Computed values

CdMgS2 (space group Cmc2_1); PBEsol; volume: 22.1 Å³/atom
Mn2FeGa (space group P4/mmm); WC; magnetic moment per atom: 1.40 μB per atom; vs experiment: Mn2FeGa (tetragonal Heusler (D0_22-type), I4/mmm): saturation moment per atom = 0.1775 μB (5 K, magnetometry)
Sn3PtS8 (space group P-3m1); rSCAN; directionally averaged hole effective mass (harmonic mean): 2.098 mₑ
Ca2LaInS4 (space group P2/m), under biaxial strain of -1.2% in the (001) plane; mBJ; theoretical direct band gap: 0.597 eV
TiMo8 (space group I4/mmm); EAM (force field); arithmetic mean of the Voigt and Reuss shear moduli: 113.2 GPa; Hill-averaged Young's modulus: 293.4 GPa; C11: 392.4 GPa; C12: 161.9 GPa; C13: 158.8 GPa; C33: 408.9 GPa
Ir2Ni4In2C (space group P4/mmm); MACE-MPA-0 (machine-learned potential); lowest Γ-point phonon frequency excluding acoustic modes (imaginary reported as negative): 74.49 cm⁻¹
FeGaI6 (space group Cm), pressurized to 0.5 GPa; PBEsol0; theoretical electronic band gap: 2.62 eV
Sr2ScCuO6 (space group Fm-3m); MACE-MPA-0 (machine-learned potential); v_L (polycrystal): 6.430 km s⁻¹; polycrystalline transverse sound velocity: 3.521 km s⁻¹; Debye characteristic temperature from elastic data: 504.9 K
ScAs (space group P6_3/mmc); HSE06; volume: 21.1 Å³/atom; vs experiment: ScAs (Fm-3m): volume = 20.39 Å³/atom (diffraction)
TaSSe, atomically thin sheet, uniaxial Δa/a_0 = +3%, with a the shortest lattice vector; r2SCAN; mean density of states in a window of roughly ±0.2 eV centred on E_F: 0.798 states/eV per atom; strain energy: 8.960 meV atom⁻¹; uniaxial stress as force per unit width (positive for tension): 2.818 N/m
Mo7Co (space group R-3m); r2SCAN (remark: not the ground state); polycrystalline transverse sound velocity: 3.319 km s⁻¹; Debye characteristic temperature from elastic data: 446.5 K
AuCo2Sn2 (space group Pmma); LDA; magnetic moment per atom: 0.00 μB per atom
LiVPtZn (space group F-43m), same cell size and shape as LiNbPtZn; PBEsol; arithmetic mean of the Voigt and Reuss shear moduli: 55.73 GPa; Hill-averaged Young's modulus: 141.7 GPa; C11: 139.2 GPa; C12: 85.01 GPa; C44: 89.95 GPa; Poisson's ratio (Voigt–Reuss–Hill average): 0.271
BaNi3O4 (space group Cmmm); PBEsol (remark: not the ground state); volume: 14.3 Å³/atom
Er6In2N (space group Fm-3m), same cell size and shape as La6In2N; r2SCAN; magnetic moment per atom: 1.73 μB per atom
C7H10O5 (space group P2_1), pressurized to 0.5 GPa; r2SCAN+D3(BJ) (remark: doubtful: two programs disagree under rVV10); lattice parameter b: 7.608 Å; volumetric strain: -3.769 %
UFe2In (space group Fm-3m); r2SCAN (remark: doubtful); magnetic moment per atom: 0.58 μB per atom
La3Cu2Cd4 (space group C2/m); HSE12; volume: 25.4 Å³/atom
CrB-type ScSi (space group Cmcm), +3% biaxial strain parallel to (100), zero out-of-plane strain; rSCAN; mean density of states in a window of roughly ±0.2 eV centred on E_F: 0.524 states/eV per atom; mean Fermi velocity ⟨v_F⟩: 4.414 10⁵ m/s
Ti8Ge (space group I4/mmm); PBEsol+DMFT; maximum long-time d-shell magnetic moment in the paramagnetic phase: 0.191 Bohr magnetons; highest instantaneous on-site magnetic moment of the d electrons: 1.680 Bohr magnetons; quasiparticle mass enhancement factor m*/m_b: 1.229
Po (space group P3221); HSE06 (remark: doubtful); theoretical direct band gap: 0.697 eV
Co6Fe3Al2In (space group Immm), -2.25% uniaxial strain along [100], other dimensions held; r2SCAN; theoretical electronic band gap: 0.00 eV
La2NiZn3 (space group Pmm2); MACE-MPA-0 (machine-learned potential); volume: 22.3 Å³/atom
BaFeCoP2 (space group F222); PBEsol; mean density of states in a window of roughly ±0.4 eV centred on E_F: 0.553 states/eV per atom; energy relative to the ordered I-4m2 structure: 0.550 meV atom⁻¹